DFT results

Calculations on Al2 Ge1 Pr2 (#63) (pH: 7) with a Pourbaix diagram (r2SCAN, with tabulated energies of ions and oxides) yield a Pourbaix decomposition energy at pH 7 and 1.23 V of 7.63 eV per atom, a dissolved plus gaseous atom fraction on an O- and H-free basis (pH = 7, E = 1.23 V) of 40 % and a V(O-containing solid products)/V(parent) at pH 7, E = 1.23 V of 0.8.
Calculations on Ag2 Cd1 Ge1 Se1 Te3 (#1) with DFT (r2SCAN) yield an E_f of -0.25 eV per atom.
With hybrid DFT (HSE06), we obtain for Cd1 Mg2 S3 (#43) a theoretical band gap of 3.61 eV.
With DFT (r2SCAN), we obtain for Ga2 Sr1 Te4 (#66) a G-modulus of 16 GPa and a modulus of elasticity in tension of 40 GPa.